Computed values

Formula & Space group & Case & experiment & Theory & Remark & Result \\
\hline
α-PbO2-type SnO2 & Pbcn & -1.5% biaxial strain in the (100) plane & - & HSE06 & doubtful & harmonic average of the effective mass of holes over crystal directions 1.491 m0 \\
AuLiRbBr$_4$ & No. 47 & - & - & GGA-PBEsol & - & average volume per atom 30 Å³ per atom \\
Sn2TeO5 & P-421c & - & - & HISS & - & computed band-gap energy 2.4 eV \\
Hf5NbAl2C4 & P3m1 & - & - & GGA-PBEsol & - & average volume per atom 15 Å³ per atom \\
Fe$_2$CsP$_2$ & No. 139 & - & - & r2SCAN+SOC & - & average DOS within approximately ±0.2 eV of the Fermi level 0.695 states/eV per atom \\
Ge$_4$Se$_3$Te & No. 6 & - & - & HSE06 & - & effective mass of electrons 0.27 m0 \\
C$_3$H$_{20}$N$_4$Se$_{10}$ & No. 42 & - & - & r2SCAN+D3(BJ) & - & effective mass of electrons 1.00 m0 \\
NiAs-type titanium(II) sulfide & - & external pressure of 3 GPa & TiS (P63/mmc) at ambient pressure: volume 15.18 Å³/atom (diffraction) & r²SCAN & - & average volume per atom 15 Å³ per atom \\
Ca2In & P-62m & - & - & HSE06 & - & K$_0$ 29 GPa \\
Ta3Si5Ge & C2 & - & - & LDA & - & formation energy from the elements -0.5 eV per atom \\
Cu$_3$In$_2$ & No. 166 & - & - & HSE06 & - & computed band-gap energy 0.0 eV \\
LuY$_2$Mg$_3$N$_3$O$_3$ & No. 12 & at the lattice parameters of Mg$_3$LuSc$_2$N$_3$O$_3$ & - & HISS & - & computed lowest direct band-gap energy E$_{dir}$ 2.345 eV; harmonic average of the effective mass of holes over crystal directions 0.342 m0 \\
AgPbI3 & Cmcm & - & - & LAK & - & average volume per atom 39 Å³ per atom \\
Sn$_3$Co$_2$ & No. 12 & - & - & PET-OMat-S (machine-learned potential) & - & formation energy from the elements 0.1 eV per atom \\
Au2ZnGa3 & P-4m2 & - & - & OFR2 & doubtful: it includes the strain energy of another functional's geometry & ΔE vs. Pn$\bar{3}$m order 0.436 meV/atom \\
HgCu$_2$SiS$_2$TeSe & No. 1 & - & - & r2SCANh & - & computed lowest direct band-gap energy E$_{dir}$ 1.054 eV \\